Simulation summary

GaInHgTe4 (I-4), +1.5% (001) biaxial strain by PET-OMAD-S (machine-learned potential) => atomic volume 34 Å³ per atom
Cr3Si-type trimolybdenum silicide by PBEsol => mean density of states in a window of roughly ±0.2 eV centred on E_F 0.490 states/eV per atom, Voigt–Reuss–Hill shear modulus 139.6 GPa, VRH Young's modulus 356.9 GPa, elastic constant C11 502.0 GPa, elastic constant C12 151.5 GPa, elastic constant C44 119.8 GPa [experiment: Young's modulus = 294.2 GPa (293 K), C11 = 505 GPa (single crystal, nanoindentation), C44 = 130 GPa (single crystal, nanoindentation)]
c-indium(III) oxide by PBEsol => atomic volume 13 Å³ per atom [experiment: volume = 12.94 Å³/atom (diffraction)]
cubic SrTiO3 (Pm-3m) by rigid-ion Morse (force field) => bulk modulus B 169 GPa [experiment: bulk modulus = 174 GPa]
CsAlH4 (cesium alanate) (Cmc21) by PBE => calculated bandgap energy 2.9 eV
OsNbLi2O6 (R-3) by WC => mean density of states in a window of roughly ±0.2 eV centred on E_F 0.443 states/eV per atom, spin polarization around the Fermi energy 46.84 %, largest atomic spin magnetic moment 0.820 μ_B
WMo3S8 (Imm2) by PET-MAD-S 1.6 (machine-learned potential) (remark: doubtful: it includes the strain energy of another functional's geometry) => ΔE_f -1.0 eV per atom
W4SeTe7 (P3m1), -2% [1-100] uniaxial strain by revTPSS (remark: doubtful) => hole effective mass (harmonic mean over directions) 0.627 m0